Calculated properties

| Formula | Space group | Case | Method | Remark | Result | expt. |
|---|---|---|---|---|---|---|
| hcp silver (0001) | P63/mmc | 19.1 Å film | DFT (PBE) | - | work function 4.37 eV | Ag (Fm-3m): work function = 4.5 eV (value at 0 K) |
| orthorhombic dicalcium stannide | - | - | DFT (PBE) | - | lattice constant a 7.803 Å; lattice constant b 5.131 Å; lattice constant c 9.600 Å; density 3.437 g/cm³; mean distance to the nearest neighbour 3.223 Å; shortest distance between two atoms 3.160 Å | a = 7.975, b = 5.044 Å (experimental column, on the paper's own axes), density = 3.47 g/cm³ (single crystal, 273 K) |
| Tl2ZnICl3 | P21 | - | PBE0 | - | computed band gap 5.15 eV | - |
| BaCuP (11-20) | P63/mmc | 8.5 Å film | DFT (PBE) | - | surface energy 0.63 J/m² | - |
| Y3Sc2AlN6 | P3m1 | point defect C_{N} (site 2 of 6), 5.56% C | DFT-LDA | doubtful: the moment doesn't fit the electron count, so bands are partly filled on this k-mesh | net spin moment of the cell 0.789 μB; largest spin moment on one atom 0.417 μB | - |
| HfGe2SiO8 | P2/m | - | MACE-MPA-0 (machine-learned potential) | - | volume 10.0 Å³ per atom | - |
| NiGaS2Br2 | Pmm2 | - | r2SCAN meta-GGA | - | spin polarisation near the Fermi level 68.95 % | - |
| CaGaGeH | P3m1 | (11-20) surface, 4.2 Å film | DFT (PBE) | - | computed band gap 0.56 eV | - |
| Sc3InAlN5 | Cm | - | DFT (PBEsol) | - | mean electron mass 0.60 electron masses | - |
| cotunnite (PbCl2) | Pnma | - | DFT (PBE) | - | computed smallest direct gap 3.923 eV | band gap = 4.86 eV (probably a direct gap, at an unstated temperature, from optical spectra, on microcrystals embedded in NaCl) |
| BPC2 | - | thin film exposing the (110) face, about 11 Å thick ({112} on the underlying tetragonal axes), with Ga for the outermost B | DFT (PBEsol) | - | ionization potential 4.89 eV | - |
| β-silicon nitride | - | point defect Al_{Si}, 1 in 12 | PBE0 | - | computed gap between filled and empty levels 0.000 eV | - |